Simulation summary

HISS predicts that tetragonal CsAuBr3 perovskite has a calculated E_g (HISS) of 0.93 eV and a calculated smallest vertical gap relative to the band gap E_g, both from HISS of 0.05 eV. When it is measured, the optical gap is 1.6 eV (distorted perovskite, optical reflectivity). HISS predicts that AcHfF7 (P21/m) has a calculated E_g (HISS) of 10.66 eV and a calculated smallest vertical gap relative to the band gap E_g, both from HISS of 0.11 eV. HISS predicts that Cs2 Ge4 Mg1 (F-43m) has a calculated E_g (HISS) of 1.88 eV and a calculated smallest vertical gap relative to the band gap E_g, both from HISS of 0.05 eV. HISS gives alpha-cesium tetraiodocadmate (P21/m) a calculated E_g (HISS) of 4.16 eV and a calculated smallest vertical gap relative to the band gap E_g, both from HISS of 0.00 eV. HISS gives chalcopyrite silver indium selenide a calculated E_g (HISS) of 1.31 eV and a calculated smallest vertical gap relative to the band gap E_g, both from HISS of 0.00 eV. Measurements on it find a band gap of 1.2 eV (chalcopyrite, 298 K). HISS predicts that Hf1 Pb1 S4 Tl2 (C2/c) has a calculated E_g (HISS) of 1.55 eV and a calculated smallest vertical gap relative to the band gap E_g, both from HISS of 0.95 eV. HISS gives Cd3 Cs2 Te4 (P42/nnm) a calculated E_g (HISS) of 2.34 eV and a calculated smallest vertical gap relative to the band gap E_g, both from HISS of 0.00 eV. Measurements on Cd3 Cs2 Te4 (phase not stated) find a band gap of 2.5 eV. HISS gives Na3As-type rubidium antimonide a calculated E_g (HISS) of 0.82 eV and a calculated smallest vertical gap relative to the band gap E_g, both from HISS of 0.12 eV. In experiments on Rb3Sb (cubic), the band gap is 1.0 eV (p-type photocathode). HISS predicts that copper(I) iodide (C2/m) has a calculated E_g (HISS) of 0.77 eV and a calculated smallest vertical gap relative to the band gap E_g, both from HISS of 0.00 eV. Experiment gives CuI (F-43m) a band gap of 3.1 eV (approximate value). HISS predicts that orthorhombic cesium lead bromide has a calculated E_g (HISS) of 2.85 eV and a calculated smallest vertical gap relative to the band gap E_g, both from HISS of 0.00 eV. HISS predicts that RbKGe2Cl6 (Pc) has a calculated E_g (HISS) of 3.82 eV and a calculated smallest vertical gap relative to the band gap E_g, both from HISS of 0.00 eV. HISS predicts that sulvanite Cu3NbSe4 (P-43m) has a calculated E_g (HISS) of 2.41 eV and a calculated smallest vertical gap relative to the band gap E_g, both from HISS of 0.57 eV. As measured, it has a band gap of 2.13 eV (optical). HISS gives kermesite (antimony oxysulfide) a calculated E_g (HISS) of 2.26 eV and a calculated smallest vertical gap relative to the band gap E_g, both from HISS of 0.00 eV. HISS gives As1 Au2 Cs1 (Pnma) a calculated E_g (HISS) of 2.37 eV and a calculated smallest vertical gap relative to the band gap E_g, both from HISS of 0.02 eV. HISS gives Ca1 Fr1 I3 (Pnma) a calculated E_g (HISS) of 5.29 eV and a calculated smallest vertical gap relative to the band gap E_g, both from HISS of 0.01 eV. HISS gives Rh1 Sn1 Ta1 (F-43m) a calculated E_g (HISS) of 1.77 eV and a calculated smallest vertical gap relative to the band gap E_g, both from HISS of 0.67 eV. HISS predicts that Ca1 Na1 Sb1 (F-43m) has a calculated E_g (HISS) of 2.37 eV and a calculated smallest vertical gap relative to the band gap E_g, both from HISS of 0.38 eV.